Computed values

Task: estimate the SevenNet-l3i5 (machine-learned potential) result for hexagonal ZrNbN2 [P-6m2] (+1.5% (0001) biaxial strain).
Answer: strain energy per atom 8.251 meV per atom and average in-plane stress (tensile positive) 7.449 GPa

Q: What does DFT-PBEsol give for a two-dimensional crystal of SnSe2 (-1.5% in-plane biaxial strain)?
A: The calculated lowest direct bandgap is 1.105 eV.

Task: estimate the DFT-PBE result for La3Fe2Ga7 [Cmmm].
Answer: formation energy from the elements -0.43 eV/atom

Q: What does PET-OMat-S+D3(BJ) (machine-learned potential) give for hexagonal In3V3N8 [P-6] (-0.8% (0001) biaxial strain)?
A: The strain energy per atom is 1.041 meV per atom and the average in-plane stress (tensile positive) is -1.416 GPa.

Q: What does DFT-r2SCAN give for monoclinic LuYSi2O7 [C2/c]?
A: The hole effective mass m_h* harmonically averaged over directions is 2.561 m_e.

Task: estimate the DFT-r2SCAN result for a sheet of Sn2HfTe4Se2.
Answer: average nearest-neighbor distance 2.798 angstrom, thickness between the outermost atoms 3.682 angstrom, unit cell dimension a 3.870 angstrom, cell length b 21.33 angstrom and mean distance d_avg of the 6 nearest atoms from the Hf site 2.816 angstrom

Q: What does rev-vdW-DF2 give for AlBNSb [P3m1]?
A: The ρ is 4.530 g/cc, the average nearest-neighbor distance is 2.191 angstrom, the unit cell dimension a is 2.778 angstrom, the cell parameter along the c axis is 9.520 angstrom and the mean distance d_avg of the 9 nearest atoms from the Sb site is 2.895 angstrom.

Task: estimate the DFT-PBEsol result for monoclinic InGaPAs [Cm].
Answer: mean atomic volume 24.0 Å³ per atom

As measured, PbGeO3 (Pm-3m) has a bulk modulus of 196 GPa (powder, Birch-Murnaghan fit to diamond-anvil-cell P-V data).
Q: What does SevenNet-l3i5 (machine-learned potential) give for rhombohedral PbGeO3 [R3c]?
A: The compression modulus is 133 GPa.

Task: estimate the rev-vdW-DF2 result for MoAs [I41md] (on the lattice of TaAs) (remark: without LO-TO splitting).
Answer: highest optical phonon frequency at Γ 246 1/cm

Q: What does DFT-PBEsol give for tetragonal Fe2NO5 [I41/amd]?
A: The ρ is 4.330 g/cc, the average nearest-neighbor distance is 1.603 angstrom, the unit cell dimension a is 5.127 angstrom, the cell parameter along the c axis is 12.00 angstrom and the mean distance d_avg of the 4 nearest atoms from the N site is 1.381 angstrom.

Q: What does DFT-PBEsol give for Sc3C2Cl [P-3m1]?
A: The elastic constant C33 is 184.9 GPa, the elastic constant C44 is 53.92 GPa, the Poisson's ratio (Voigt–Reuss–Hill average) is 0.227, the polycrystalline longitudinal elastic wave velocity v_l is 7.494 km s⁻¹, the shear sound speed (polycrystalline) is 4.455 km s⁻¹ and the Debye temperature from elastic constants is 600.8 K.